alpha-WO3 (P4/nmm); PET-OMAD-S (machine-learned potential); average volume per atom: 13.9 Å³ per atom [experiment: volume = 13.83 Å³/atom (diffraction)]
PbSi2C3 (Imm2); PBE; average volume per atom: 12.7 Å³ per atom